Calculated properties

r2SCAN+rVV10 run on HfGeSe3 (R3m) finished: average volume per atom = 25.0 Å³ per atom
r2SCAN run on ZnCdPrKS4 (P3m1, trigonal) finished: average volume per atom = 25.4 Å³ per atom
r2SCAN+rVV10 run on HgMg11As8 (C2, monoclinic) finished: average volume per atom = 23.6 Å³ per atom
r2SCAN run on La2O2Se (I4/mmm, tetragonal) finished: average volume per atom = 20.7 Å³ per atom [expt.: La2O2Se (P-3m1): volume 20.44 Å³/atom (diffraction)]
r2SCAN+rVV10 run on ZnPdO3 (P-31c) finished: average volume per atom = 10.5 Å³ per atom
r2SCAN run on Al2NiMn (P4/mmm, tetragonal) finished: average volume per atom = 12.8 Å³ per atom
r2SCAN+rVV10 run on Pb5VNb2Te2 (P4/mmm, tetragonal) finished: average volume per atom = 25.9 Å³ per atom
r2SCAN run on RuThH2 (P-6m2, hexagonal) finished: average volume per atom = 13.7 Å³ per atom
r2SCAN run on Zr2Sc3N5 (C2/m, monoclinic) finished: average volume per atom = 11.6 Å³ per atom
r2SCAN+rVV10 run on HgAl2S2 (P-6m2) finished: average volume per atom = 23.8 Å³ per atom
r2SCAN run on Sc3MgN4 (Pm-3m, cubic) finished: average volume per atom = 11.2 Å³ per atom
r2SCAN+U run on PtFeKO4 (Pmmn, orthorhombic) finished: average volume per atom = 14.5 Å³ per atom
HSE06 run on Zn7HgCs28P14 (R-3, rhombohedral) finished: average volume per atom = 43.2 Å³ per atom
r2SCAN run on ZnNa2B6 (P4/mmm, tetragonal) finished: average volume per atom = 12.9 Å³ per atom
rev-vdW-DF2 run on Tl3BiO3 (R3m) finished: average volume per atom = 20.9 Å³ per atom
r2SCAN run on FeRe2Ti3O (Fd-3m, cubic) finished: average volume per atom = 13.5 Å³ per atom
r2SCAN run on RhCoFe2 (P4/mmm, tetragonal) finished: average volume per atom = 12.4 Å³ per atom
r2SCAN run on Ga2ZnIr2OsGe2 (Pnn2, orthorhombic) finished: average volume per atom = 15.0 Å³ per atom
r2SCAN run on NiCoZr4 (I422, tetragonal) finished: average volume per atom = 18.2 Å³ per atom
r2SCAN run on InY2N (Cmcm, orthorhombic) finished: average volume per atom = 20.5 Å³ per atom
HSE06+D3 run on InZnCsAs2 (C2/m, monoclinic) finished: average volume per atom = 26.7 Å³ per atom
r2SCAN run on IrAlMgS4 (Imma, orthorhombic) finished: average volume per atom = 18.6 Å³ per atom
r2SCAN run on omega-WB2 finished: average volume per atom = 9.1 Å³ per atom [expt.: volume 8.91 Å³/atom (diffraction)]
r2SCAN run on Ga8Rh (C2/m, monoclinic) finished: average volume per atom = 17.1 Å³ per atom